Calculated properties

rhombohedral MgMnAl2O6 (space group R3) | r2SCAN+U | mean atomic volume 9 Å³ per atom
cubic MnRuPd6 (space group Fm-3m) | DFT (r2SCAN) | maximum on-site magnetic moment 4.25 Bohr magnetons | net magnetization 0.86 T | absolute DOS spin polarization at EF 52 % | energetic preference for ferromagnetism over the lowest-lying alternative ordering 20 meV per magnetic atom
CdCr2Se4 spinel | r2SCAN+rVV10 | conduction band edge spin splitting 0.03 eV
tetragonal SrRu2P2 (space group I4/mmm) | DFT (r2SCAN) | density ρ 6.34 g/cc | cohesive energy (E_coh) 5.28 eV/atom | density of states at the Fermi level 0.31 per eV per atom
Heusler MgNi2Sn | DFT (r2SCAN) | mean atomic volume 14 Å³ per atom; vs observed: volume 14.17 Å³/atom (diffraction)
hexagonal CsBiIn2O6 (space group P6_3/m) | DFT (r2SCAN) | magnetization M 0.0 μ_B/atom
CoFe4AlO8 (space group R3m) | r2SCAN+U | maximum on-site magnetic moment 3.96 Bohr magnetons | net magnetization 1.27 T | energetic preference for ferromagnetism over the lowest-lying alternative ordering -65 meV per magnetic atom
trigonal LiVSe2 (space group P-3m1) | DFT (r2SCAN) | density ρ 4.82 g/cc | energy relative to the most stable decomposition products 0 meV atom⁻¹ | cohesive energy (E_coh) 3.99 eV/atom | density of states at the Fermi level 0.14 per eV per atom